DFT results

When ScRhSi (P-62m) is calculated with DFT-r2SCAN, the volume is 16 Å³/atom.
We ran DFT-PBEsol on ZrCu2Zn (Fm-3m) and found that its volume is 14 Å³/atom. Experimentally, ZrCu2Zn (Fm-3m) has a volume of 14.75 Å³/atom (diffraction).
When Co2NiAl (P4/mmm) (under uniaxial strain of -3% in the [110] direction) is calculated with HSE03, the volume is 11 Å³/atom.
We ran SCAN+rVV10 on Ga4PNSb2 (Amm2) and found that its volume is 21 Å³/atom.
We ran r2SCAN+SOC on CdCuOS (P4/nmm) and found that its volume is 16 Å³/atom.
When In3B2As5 (I-4m2) is calculated with BLYP, the volume is 24 Å³/atom.
We ran DFT-HSE06 on Ca6Sn2NF (Fm-3m) and found that its volume is 24 Å³/atom.
When ordered Hf0.5Ti0.5Ru (P4/mmm) is calculated with DFT (LDA), the volume is 15 Å³/atom.
We ran DFT-r2SCAN on ScCoPtAg (Pmmm) and found that its volume is 16 Å³/atom.
We ran DFT-PBEsol on K4SeSO6 (P3m1) (biaxially strained by -3% in the (0001) plane) and found that its volume is 18 Å³/atom.
We ran DFT-HSE06 on Hf2Sn (I4/mmm) and found that its volume is 22 Å³/atom.
We ran DFT-r2SCAN on Rb2CaThSe4 (P2/m) and found that its volume is 33 Å³/atom.
When CuHg2GaTeSe2S (P1) is calculated with DFT-r2SCAN, the volume is 26 Å³/atom.
We ran DFT-r2SCAN on hafnium monosilicide (Cmcm) and found that its volume is 17 Å³/atom. In the lab, HfSi (Pnma) shows a volume of 16.97 Å³/atom (diffraction).
When rhombohedral antimony telluride (under uniaxial strain of +0.8% in the [1-100] direction) is calculated with HSE06+D3(BJ), the volume is 30 Å³/atom. Experimentally, unstrained Sb2Te3 (R-3m) has a volume of 31.24 Å³/atom (diffraction).
We ran DFT-r2SCAN on ordered In0.25Al0.75Sb0.5As0.5 (Amm2) and found that its volume is 27 Å³/atom.
We ran BEEF-vdW on ordered Ti3Mo1.5W0.5Al (I4mm) and found that its volume is 16 Å³/atom.
We ran r2SCANh+SOC on Cs2TiBr5I (I4mm) (+0.5% biaxial strain in the (110) plane) and found that its volume is 37 Å³/atom.
We ran HSEsol on Ni4Au (R-3m) (under 6 GPa pressure) (remark: doubtful: the cell isn't fully relaxed) and found that its volume is 12 Å³/atom.
When Sc2TiTe4 (Cmmm) is calculated with PET-OMat-S (machine-learned potential), the volume is 28 Å³/atom.
We ran rSCAN on Hf2ZrNi (P4/mmm) and found that its volume is 19 Å³/atom.
When CaLaIr (I4mm) is calculated with rMS-RPBEl, the volume is 29 Å³/atom.
We ran DFT-PBEsol on magnesium metasilicate (R3c) (under 1.5 GPa pressure) and found that its volume is 8 Å³/atom. As measured, MgSiO3 (Pbca) at ambient pressure has a volume of 10.41 Å³/atom (diffraction).
We ran DFT-r2SCAN on In2Te (C2/m) (biaxially strained by -3% in the (001) plane) and found that its volume is 30 Å³/atom.